cadmium metagermanate perovskite (Pnma, orthorhombic) by DSH → calculated lowest direct bandgap 3.620 eV
brannerite-type zinc metavanadate by DSH → calculated lowest direct bandgap 4.435 eV; vs lab value: smallest direct gap = 2.6 eV (powder, diffuse reflectance)
SiF4 (C2/c), on the lattice of GeF4 by evGW0@PBEsol → calculated lowest direct bandgap 13.62 eV
orthorhombic In2AlSb3 (Imm2, orthorhombic) by GW (G₀W₀@PBE) → calculated lowest direct bandgap 0.703 eV